First-principles data

With r2SCAN, we obtain for Ta$_3$Sn [No. 223] (-3.6% equibiaxial strain in (001)) a density of states within about 0.2 eV of the Fermi energy of 0.878 states/eV per atom, a strain energy of 55.99 meV atom⁻¹ and an avg. in-plane stress (+ = tension) of -15.04 GPa.

Calculations on LaBiTiAlO$_6$ [No. 146] with WC yield a density of states within about 0.2 eV of the Fermi energy of 0.297 states/eV per atom, a degree of spin polarisation around E$_F$ of 82.35 % and a highest spin moment of any atom of 0.521 μ_B.

With PBEsol, we obtain for L10 FePt [P4/mmm] (+3% uniaxial strain along [100]) a density of states within about 0.2 eV of the Fermi energy of 0.683 states/eV per atom, an average Fermi velocity of 4.844 10⁵ m/s, a degree of spin polarisation around E$_F$ of -40.83 %, a highest spin moment of any atom of 2.943 μ_B and a uniaxial stress (+ tensile, − compressive) of 8.250 GPa. Experiment gives FePt (P4/mmm) an ordered moment of 2.8 μB (for Fe, by neutron diffraction, on a bulk sample).

Calculations on ordered EuPd$_2$As$_{0.5}$P$_{1.5}$ [No. 38] with HSEsol yield a density of states within about 0.2 eV of the Fermi energy of 0.308 states/eV per atom, a degree of spin polarisation around E$_F$ of 7.83 % and a highest spin moment of any atom of 6.891 μ_B.

With LDA, we obtain for Ti$_8$CN [No. 225] a density of states within about 0.2 eV of the Fermi energy of 1.256 states/eV per atom.

Calculations on PdNiTe$_4$ [No. 10] (sheared by +2.25% between the [001] and [010] axes) with r2SCAN+D3(BJ) yield a density of states within about 0.2 eV of the Fermi energy of 0.462 states/eV per atom, a strain energy of 1.553 meV atom⁻¹ and a shear stress of 0.994 GPa.

With r2SCAN, we obtain for L12 TiIr$_3$ a density of states within about 0.2 eV of the Fermi energy of 0.648 states/eV per atom, an average Fermi velocity of 4.910 10⁵ m/s, a Drude ħω_p (rms average over x, y and z) of 5.996 eV and a ⟨ρλ⟩ (orientational average) of 7.941 10⁻¹⁶ Ω m².

With r2SCAN, we obtain for MoRuP [No. 189] (remark: doubtful: the average over energy may be far from the value at the Fermi level itself, and can even change the other way) a density of states within about 0.2 eV of the Fermi energy of 0.915 states/eV per atom.

With HSE06+D3(BJ), we obtain for ZrTe2 [R-3m] (+0.5% biaxial strain in the (0001) plane) a density of states within about 0.2 eV of the Fermi energy of 0.194 states/eV per atom, an average Fermi velocity of 5.704 10⁵ m/s, a strain energy of 0.288 meV atom⁻¹ and an avg. in-plane stress (+ = tension) of 0.446 GPa.

With OFR2, we obtain for NbRu$_3$ [No. 25] (cell parameters taken from MoRu$_3$) a density of states within about 0.2 eV of the Fermi energy of 1.097 states/eV per atom and an average Fermi velocity of 3.677 10⁵ m/s.

With OFR2, we obtain for YPdP [No. 194] (+2% equibiaxial strain in (0001)) (remark: doubtful: the average over energy may be far from the value at the Fermi level itself, and can even change the other way) a density of states within about 0.2 eV of the Fermi energy of 0.325 states/eV per atom.

With PBEsol+D3(BJ), we obtain for ε1-copper germanide (+1.5% equibiaxial strain in (001)) a density of states within about 0.2 eV of the Fermi energy of 0.256 states/eV per atom.

Calculations on HfRh$_2$Cu [No. 225] with r2SCAN+D3(BJ) yield a density of states within about 0.2 eV of the Fermi energy of 0.774 states/eV per atom and an average Fermi velocity of 3.213 10⁵ m/s.

With r2SCAN, we obtain for B2 IrAl [No. 221] a density of states within about 0.2 eV of the Fermi energy of 0.224 states/eV per atom and an average Fermi velocity of 4.018 10⁵ m/s.

With LDA, we obtain for MgPbHgSnTe$_4$ [No. 10] a density of states within about 0.2 eV of the Fermi energy of 0.250 states/eV per atom.

Calculations on HfNiAl$_5$ [No. 123] with PBEsol yield a density of states within about 0.2 eV of the Fermi energy of 0.356 states/eV per atom, an arithmetic mean of the Voigt and Reuss shear moduli of 65.39 GPa, a Young's modulus (Voigt–Reuss–Hill average) of 165.2 GPa, a second-order elastic constant C$_{11}$ of 227.4 GPa, a second-order elastic constant C$_{12}$ of 38.88 GPa and a second-order elastic constant C$_{13}$ of 76.22 GPa.

Calculations on ScLa [No. 129] with PBEsol yield a density of states within about 0.2 eV of the Fermi energy of 1.818 states/eV per atom, a Drude ħω_p (rms average over x, y and z) of 3.618 eV, an ab-plane unscreened plasma frequency of 4.192 eV, a ħω_p,c of 2.027 eV, a ⟨ρλ⟩ (orientational average) of 11.39 10⁻¹⁶ Ω m² and a product of resistivity and electron mean free path in the ab plane of 8.722 10⁻¹⁶ Ω m².

Calculations on YNi2Al [P63/mmc] with PBEsol yield a density of states within about 0.2 eV of the Fermi energy of 0.565 states/eV per atom, an arithmetic mean of the Voigt and Reuss shear moduli of 46.90 GPa, a Young's modulus (Voigt–Reuss–Hill average) of 121.5 GPa, a second-order elastic constant C$_{11}$ of 198.7 GPa, a second-order elastic constant C$_{12}$ of 89.07 GPa and a second-order elastic constant C$_{13}$ of 57.45 GPa.

With MS-PBEl, we obtain for ordered Ga$_{1.5}$Al$_{0.5}$NP [No. 156] (-0.75% uniaxial strain parallel to [11$\bar{2}$0]) a density of states within about 0.2 eV of the Fermi energy of 0.075 states/eV per atom.

With PBEsol, we obtain for Nb6AlBi [Pm-3] (on the lattice of Nb6InBi) a density of states within about 0.2 eV of the Fermi energy of 1.347 states/eV per atom.

With HSE06+D3(BJ), we obtain for tantalum diselenide (TaSe$_2$) [No. 166] (-2.25% uniaxial strain parallel to [11$\bar{2}$0]) a density of states within about 0.2 eV of the Fermi energy of 0.400 states/eV per atom, an average Fermi velocity of 6.817 10⁵ m/s, a strain energy of 4.749 meV atom⁻¹ and a uniaxial stress (+ tensile, − compressive) of -3.399 GPa.

Calculations on AuCu$_2$Sn [No. 38] with AM05 yield a density of states within about 0.2 eV of the Fermi energy of 0.265 states/eV per atom.

With MS-PBEl, we obtain for NbV$_2$Si [No. 40] a density of states within about 0.2 eV of the Fermi energy of 1.261 states/eV per atom.

With r2SCAN, we obtain for ordered Zr$_{0.25}$Ti$_{0.75}$ [No. 63] a density of states within about 0.2 eV of the Fermi energy of 1.029 states/eV per atom.

With LDA, we obtain for YRuIr [Imma] (+3% biaxial strain in the (001) plane) a density of states within about 0.2 eV of the Fermi energy of 1.059 states/eV per atom.

Calculations on GeSnS3Te [P3m1] (-1.5% biaxial strain in the (0001) plane) with TM yield a density of states within about 0.2 eV of the Fermi energy of 0.334 states/eV per atom.

Calculations on Nb$_3$WC$_2$N$_2$ [No. 25] with r2SCAN+SOC yield a density of states within about 0.2 eV of the Fermi energy of 0.424 states/eV per atom.

Calculations on HfGa$_5$ [No. 65] with PBEsol yield a density of states within about 0.2 eV of the Fermi energy of 0.442 states/eV per atom.

Calculations on Ga$_3$AsSb$_2$ [No. 156] with optPBE-vdW yield a density of states within about 0.2 eV of the Fermi energy of 0.049 states/eV per atom.

With BLYP, we obtain for Nb$_6$RhGa [No. 200] a density of states within about 0.2 eV of the Fermi energy of 1.222 states/eV per atom.

Calculations on Ca$_2$AuZn$_3$ [No. 166] with TPSS yield a density of states within about 0.2 eV of the Fermi energy of 0.525 states/eV per atom.

Calculations on ZrNi$_5$ [No. 65] with vdW-DF-cx yield a density of states within about 0.2 eV of the Fermi energy of 0.993 states/eV per atom.